Sr<sub>4</sub>N<sub>2</sub>IBr (space group R-3m)
functional: r2SCAN meta-GGA
ρ: 4.71 g/cm^3
signed distance to the hull of all other phases (positive above): 2 meV per atom
cohesive energy: 3.83 eV/atom

YCo<sub>2</sub>B<sub>6</sub> (yttrium cobalt boride) (space group Immm)
functional: r2SCAN meta-GGA
total magnetic moment per atom: 0.00 μB per atom

K2NiF4-type strontium orthotitanate
functional: TASK
computed smallest vertical gap minus fundamental gap at the TASK level: 0.14 eV

ScVO3 (space group R-3), start: HSE06
functional: spin-polarised G0W0 from HSE06
HSE06+G0W0 offset of the lowest empty d level above the conduction band minimum: 0.00 eV

CdMgGe<sub>2</sub>P<sub>4</sub> (space group I-4)
functional: r2SCAN meta-GGA
ΔE<sub>f</sub>: -0.29 eV/atom

intermetallic Fe<sub>7</sub>Ni<sub>5</sub> (space group P4/mmm)
functional: r2SCAN meta-GGA
ρ: 8.38 g/cm^3
signed distance to the hull of all other phases (positive above): 14 meV per atom
cohesive energy: 4.74 eV/atom
D(E<sub>F</sub>): 0.64 per eV per atom

SrCa(CO3)2 (space group #26)
functional: r2SCAN meta-GGA
ρ: 3.41 g/cm^3
signed distance to the hull of all other phases (positive above): 7 meV per atom
cohesive energy: 6.06 eV/atom

Al5C3N (space group P63/mmc)
functional: derived from diffusion Monte Carlo on cohesion (with LDA's fixed nodes) and from the RPA on formation and cohesion (on r²SCAN's orbitals)
RPA underestimate of E<sub>coh</sub>: 0.29 eV/atom

PrPd2Si (space group Pnma)
functional: r2SCAN meta-GGA
remark: 4f moments left out
total magnetic moment per atom: 0.00 μB per atom

Au<sub>2</sub>GeSeS<sub>2</sub> (space group Cmc2<sub>1</sub>)
functional: r²SCAN+rVV10
B<sub>0</sub>: 27 GPa

HfTi<sub>5</sub>N<sub>5</sub> (hafnium titanium nitride) (space group C2/m), (010) surface plane
functional: r2SCAN meta-GGA
WF: 2.69 eV

AsSe<sub>2</sub> (space group C2), (11-2) surface plane
functional: r2SCAN meta-GGA
remark: may be polar
E<sub>surf</sub>: 0.27 J/m^2

LiHP2O6 (space group C2/c)
functional: r2SCAN meta-GGA
total magnetic moment per atom: 0.00 μB per atom

Na3BP2 (space group P21/c)
functional: HSE06 hybrid DFT
computed smallest direct gap: 2.78 eV

BiScO3 (space group R3c)
functional: HSE06 hybrid DFT
ΔE<sub>f</sub>: -2.39 eV/atom

CuAlCr<sub>4</sub>S<sub>8</sub> (copper aluminum chromium sulfide) (space group F-43m)
functional: r2SCAN meta-GGA
shear elastic modulus: 48 GPa
Young's modulus (Y): 123 GPa

MgZnSe2 (space group P-4m2)
functional: r²SCAN+rVV10
ρ: 4.25 g/cm^3
signed distance to the hull of all other phases (positive above): 30 meV per atom
cohesive energy: 3.35 eV/atom

Pd<sub>20</sub>Au<sub>3</sub>Ge<sub>6</sub> (palladium gold germanide) (space group Fm-3m)
functional: r2SCAN meta-GGA
remark: with spin-orbit coupling
signed distance to the hull of all other phases (positive above): 71 meV per atom

pyrochlore Mn<sub>2</sub>Lu<sub>2</sub>O<sub>7</sub>
functional: r²SCAN+U
V/N: 10.7 A^3/atom

chalcopyrite CdGeAs2 (space group I-42d), (110) surface
functional: r²SCAN+rVV10
E<sub>surf</sub>: 0.70 J/m^2

SrMo2O4 (space group I41/amd), u: 4.2, double counting: following, bands: r2scan, kelvin: 600
functional: r²SCAN+DMFT at 600 K with U = 4.2 eV
share of the density of states projected onto magnetic ions at the poorer gap edge in dynamical mean-field theory (0 if there is no gap or a wide band sets it): 80 %

W3P (space group I-42m)
functional: r2SCAN meta-GGA
shear elastic modulus: 115 GPa
Young's modulus (Y): 307 GPa

Fe<sub>2</sub>Ge (iron germanide) (space group P-3m1)
functional: r2SCAN meta-GGA
B<sub>0</sub>: 142 GPa

Cu11V6O26 (space group P-1)
functional: r²SCAN+U
max. atomic moment: 0.66 Bohr magnetons
spontaneous magnetization: 0.00 T
energetic preference for ferromagnetism over the lowest-lying alternative ordering: -19 meV per magnetic atom

TiAl3-type Ni<sub>3</sub>Ta
functional: a learned potential, quasi-harmonic to first order, on a structure that the potential relaxed and DFT didn't
MLIP-predicted c-axis CTE at room temperature: 12.4 10⁻⁶/K

NaGe<sub>3</sub>P<sub>3</sub> (space group Pmc2<sub>1</sub>)
functional: r2SCAN meta-GGA
ρ: 3.48 g/cm^3
signed distance to the hull of all other phases (positive above): -20 meV per atom
cohesive energy: 3.49 eV/atom

Sb4Se3S3 (space group Pmc21)
functional: diffusion Monte Carlo on cohesion (with LDA's fixed nodes)
diffusion Monte Carlo cohesive energy: 2.985 eV/atom

KAlTe2 (space group I4/mcm)
functional: r2SCAN meta-GGA
ΔE<sub>f</sub>: -0.96 eV/atom

orthorhombic tungsten phosphide
functional: r2SCAN meta-GGA
V/N: 14.5 A^3/atom
experimental value: volume 14.39 Å³/atom (diffraction)

MnFeNb<sub>4</sub>O<sub>12</sub> (manganese iron niobium oxide) (space group P2<sub>1</sub>2<sub>1</sub>2)
functional: r²SCAN+U
total magnetic moment per atom: 0.00 μB per atom

SrBiO<sub>3</sub> (strontium bismuth oxide) (space group P2<sub>1</sub>/c)
functional: HSEsol
V/N: 15.0 A^3/atom
experimental value: volume 15.38 Å³/atom (diffraction)

Sr2Ta5O9 (space group P4/mmm)
functional: derived from the RPA on formation and cohesion (on r²SCAN's orbitals)
E<sub>form</sub>(RPA) normalised by the number of O atoms: -4.90 eV